How well do first-principles methods describe scheelite-type SrMoO4 (I41/a)?

Formation energy
- calculated, DFT (r2SCAN): -2.772 eV/atom
- calculated, revTPSS: -2.52 eV/atom
- calculated, BEEF-vdW, with its ensemble's spread: -2.633 eV/atom
- calculated, vdW-DF3-opt2: -2.753 eV/atom
- calculated, hybrid DFT (HSE06): -2.573 eV/atom
- calculated, PBE0: -2.59 eV/atom
- calculated, rev-vdW-DF2: -2.722 eV/atom
- calculated, DFT (PBEsol): -2.612 eV/atom
- calculated, BLYP: -2.749 eV/atom
- calculated, optB86b-vdW: -2.735 eV/atom
- calculated, r²SCANh: -2.749 eV/atom
- calculated, RPA@r²SCAN: -2.653 eV/atom
- calculated, DFT-LDA: -2.883 eV/atom
- calculated, PET-OMATPES (a learned potential that was trained on r²SCAN), at its own relaxed structure and not DFT's: -2.761 eV/atom
- measured: -369.8 kcal/mol, or -2.673 eV/atom (formation enthalpy, 298 K)
- measured: -1561.1 kJ/mol, or -2.6966 eV/atom (formation enthalpy, 298 K)
- measured: -370.3 kcal/mol, or -2.676 eV/atom (formation enthalpy, 298 K)

Lattice constant a
- calculated, DFT (PBEsol): 5.39 Å
- calculated, DFT (PBE): 5.464 Å
- calculated, r²SCANh: 5.401 Å
- calculated, r²SCAN+D3: 5.39 Å
- calculated, hybrid DFT (HSE06): 5.421 Å
- calculated, HSE06+D3: 5.368 Å
- calculated, rVV10: 5.443 Å
- calculated, DFT (r2SCAN): 5.412 Å
- calculated, BLYP: 5.524 Å
- calculated, r²SCAN0: 5.389 Å
- calculated, AM05: 5.411 Å
- calculated, DFT-LDA: 5.316 Å
- calculated, PBE+U: 5.468 Å
- calculated, PBE0: 5.418 Å
- measured: 5.394 Å (scheelite, laboratory powder x-ray diffraction)
- measured: 5.383 Å (powder X-ray diffraction)

Poisson's ratio
- calculated, DFT (PBEsol): 0.298
- calculated, DFT (r2SCAN): 0.29
- calculated, PET-OMAD-S (machine-learned potential): 0.298
- calculated, DFT-LDA: 0.314
- calculated, PET-OMat-S (machine-learned potential): 0.294
- measured: 0.3
- measured: 0.278 (298 K, Hill average from single-crystal elastic constants, ultrasonic pulse)

Bulk modulus
- calculated, AFQMC on the volume (with the RPA's size correction): 70.5 GPa
- calculated, PET-OMAD-S (machine-learned potential): 69.25 GPa
- calculated, DFT-LDA: 84.57 GPa
- calculated, DFT (PBEsol): 72.04 GPa
- calculated, PET-OMat-S (machine-learned potential): 62.91 GPa
- calculated, r²SCAN+U: 73 GPa
- calculated, DFT (r2SCAN): 73 GPa
- calculated, r²SCAN+rVV10: 78 GPa
- calculated, the RPA on the bulk modulus (on r²SCAN's orbitals): 72 GPa
- measured: 73 GPa
- measured: 71 GPa (scheelite, powder, 300 K, high-pressure x-ray diffraction)
- measured: 69.86 GPa (298 K, adiabatic, Hill average from single-crystal elastic constants, ultrasonic pulse)

C66
- calculated, DFT (r2SCAN): 46 GPa
- measured: 47.5 GPa (tetragonal)
- measured: 42 GPa (ultrasound velocities)
- measured: 47.55 GPa (single crystal)

C13
- calculated, DFT (r2SCAN): 46.32 GPa
- calculated, DFT (PBEsol): 46.1 GPa
- calculated, PET-OMat-S (machine-learned potential): 40.51 GPa
- calculated, PET-OMAD-S (machine-learned potential): 43.89 GPa
- calculated, DFT-LDA: 55.58 GPa
- measured: 48 GPa (tetragonal, single crystal, 298 K)
- measured: 44.4 GPa (tetragonal)
- measured: 44.36 GPa (single crystal)

Longitudinal speed of sound
- calculated, revPBE: 4.56 km/s
- calculated, MS2: 5.04 km/s
- calculated, r²SCAN+rVV10: 5.17 km/s
- calculated, r²SCAN+D3: 5.14 km/s
- calculated, BEEF-vdW: 4.72 km/s
- calculated, rev-vdW-DF2: 5 km/s
- calculated, vdW-DF3-opt2: 5.04 km/s
- calculated, DFT (PBEsol): 4.957 km/s
- calculated, AM05: 4.81 km/s
- calculated, revPBE+D3: 4.87 km/s
- calculated, revTPSS: 4.88 km/s
- calculated, DFT (PBE): 4.8 km/s
- calculated, DFT-LDA: 5.11 km/s
- calculated, DFT (r2SCAN): 5.08 km/s
- measured: 5.106 km/s (298 K, Hill average from single-crystal elastic constants, ultrasonic pulse)
- measured: 5.079 km/s (Hill average from single-crystal elastic constants, ultrasonic pulse)